First-principles data

1. monoclinic Ag2PdSn (Pm), +1.6% uniaxial strain parallel to [100]: PBE electronic DOS in a window of about ±0.2 eV centered on the Fermi energy 0.373 states/eV per atom, total energy per atom referenced to zero strain 0.659 meV/atom, uniaxial stress (tension positive) 0.668 GPa
2. Heusler TiCo2Mn (Fm-3m): PBE electronic DOS in a window of about ±0.2 eV centered on the Fermi energy 0.487 states/eV per atom, mean Fermi speed 2.996 10⁵ m/s, electron spin polarization in an energy window around E_F 59.71 %, maximum local spin moment 3.114 μ_B
3. Ce (Cmcm): SCAN (remark: doubtful: it includes the strain energy of another functional's geometry) energy relative to fcc 48.97 meV/atom
4. trigonal HfTaSnS6 (P3m1): PBE+D3(BJ) cell volume per atom 20.8 Å^3/atom
5. Ni3Al2 (P4/mmm), +2.25% biaxial strain in the (001) plane: r²SCAN (remark: doubtful) maximum local spin moment 0.503 μ_B
6. trigonal Ni3AgInBi (P3m1): PBEsol electronic DOS in a window of about ±0.2 eV centered on the Fermi energy 0.451 states/eV per atom, Drude plasma energy ħω_p averaged over directions 4.604 eV, free-carrier plasma energy in the ab plane 4.988 eV, intraband plasma energy for polarisation parallel to the c axis 3.721 eV, ρ_0λ averaged over transport directions 13.29 10⁻¹⁶ Ω m², ρ_0λ within the basal plane 11.54 10⁻¹⁶ Ω m²
7. cubic NiSnSe (P2_13), using the PtSnSe cell parameters: RPBE electronic DOS in a window of about ±0.4 eV centered on the Fermi energy 0.483 states/eV per atom
8. cubic CsCdCl3, -3% equibiaxial strain in (001): r2SCAN+D3(BJ) calculated energy gap 2.44 eV; vs expt.: unstrained CsCdCl3 (P63/mmc): optical gap 4.75 eV (optical absorption)
9. PbTiO2S (P4/mmm): SevenNet-0 (machine-learned potential) cell volume per atom 15.3 Å^3/atom
10. monoclinic Sc4AlN5 (C2/m), +1.5% equibiaxial strain in (010): PET-OMAD-S (machine-learned potential) total energy per atom referenced to zero strain 6.871 meV/atom, average in-plane stress (σ_xx + σ_yy)/2 (tensile > 0) 6.762 GPa
11. tetragonal Fe2Co3Pt3 (P4mm): RPBE electronic DOS in a window of about ±0.2 eV centered on the Fermi energy 0.766 states/eV per atom, electron spin polarization in an energy window around E_F -46.16 %, maximum local spin moment 2.947 μ_B
12. ZrTiO4 (P-4m2), at 4 GPa: PBE cell volume per atom 10.6 Å^3/atom
13. hexagonal WMoS4 (P-6m2), under biaxial strain of +3% in the (0001) plane, other dimensions fixed: PBE+D3(BJ) (remark: without LO-TO splitting) maximum zone-center phonon frequency (no LO-TO splitting) 452 cm-1
14. cubic Sb (Pm-3m): PBE cell volume per atom 30.6 Å^3/atom; vs expt.: volume 31.55 Å³/atom (diffraction)
15. orthorhombic Mo3ReS8 (Pmm2), under biaxial strain of -3% in the (010) plane, other dimensions fixed: r2SCAN+D3(BJ) mean NN distance 2.377 Å, shortest Mo nearest-neighbour distance 2.379 Å, d_max from Mo to its first coordination shell 2.419 Å
16. R8 Si, +2% equibiaxial strain in (0001): r²SCAN (remark: without LO-TO splitting) maximum zone-center phonon frequency (no LO-TO splitting) 454 cm-1; vs expt.: unstrained Si (diamond, Fd-3m): highest zone-centre phonon 520.2 cm⁻¹ (single crystal, 298 K, Raman scattering)